Crystal & Space group & Case & Theory & Remark & Result & expt. \\
\hline
rhombohedral Hg$_{2}$Zn$_{5}$S$_{6}$Te & R3m & - & Stillinger-Weber (force field) & - & bulk modulus 96 GPa & - \\
wurtzite aluminum nitride & - & - & r²SCAN+D4 & - & volume 10 Å³/atom & volume = 10.43 Å³/atom (diffraction) \\
tetragonal ZrZn$_{2}$Ge & P4/mmm & - & SevenNet-0 (machine-learned potential) & - & bulk modulus 113 GPa & - \\
cadmium chloride & - & 2D sheet & LDA & without LO-TO splitting & highest zone-center phonon 242 cm-1 & - \\